| crystal | space group | case | method | result | experiment |
|---|---|---|---|---|---|
| (103) CdGa₂SiP₄ surface | I4̄2m | - | r2SCAN | surface energy 0.92 J m-2 | - |
| KLa₅C₂Cl₁₀ | P2₁/c | - | r2SCAN+rVV10 | mean atomic volume 26.4 Å3/atom | volume = 26.64 Å³/atom (diffraction) |
| NaAlO₂ | Cc | - | HSE06 | magnetic moment 0.00 μ_B/atom | - |
| ScHf5N5 | C2/m | neutral N vacancy | r2SCAN | vacancy-induced change in total magnetic moment 0.00 Bohr magnetons | - |
| Ba₄Te₃ | R3̄m | - | rev-vdW-DF2 | crystal density 4.64 g/cm^3; energy relative to competing phases 67 meV/atom; DOS(E_F) 0.54 per eV per atom | - |
| Li₄Sr₃CaGa₃AlN₈ | P1̄ | - | r2SCAN | formation energy from the elements -0.85 eV per atom | - |
| Sc4Ru3Ga | Im-3m | (110) surface | r2SCAN | surface energy 1.83 J m-2 | - |
| HfNb3O6 | R-3 | - | PBEsol | K_0 147 GPa | - |
| K₂LiLuH₆ | Fm3̄m | - | r2SCAN | K_0 23 GPa | - |
| Mo₃NiPt₂ | P2₁/m | - | r2SCAN | formation energy from the elements -0.23 eV per atom | - |
| TlCd₃O(OH)₄F₃ | P2₁ | - | HSE06+D3 | calculated band gap E_g 2.67 eV | - |
| TiMo₆S₁₄Br₁₂ | R3̄m | - | HSE06 | calculated band gap E_g 2.47 eV | - |
| ReN₂H | Pmn2₁ | - | r2SCAN+rVV10 | magnetic moment 0.00 μ_B/atom | - |
| (011) Ti₇TcO₁₆ surface | C2/c | on: cation | r2SCAN | E_ads(H₂O) on a metal or metalloid ion -1.28 eV; E_ads(NH₃) on a metal or metalloid ion -1.75 eV; adsorption energy difference (H₂O minus NH₃) at a metal or metalloid cation site 0.47 eV | - |
| Co₂TeO₆ | P3̄1m | - | r2SCAN+U | magnetic moment 0.00 μ_B/atom | - |
| Mg3V3O8 | R-3m | - | r2SCAN | K_0 174 GPa | - |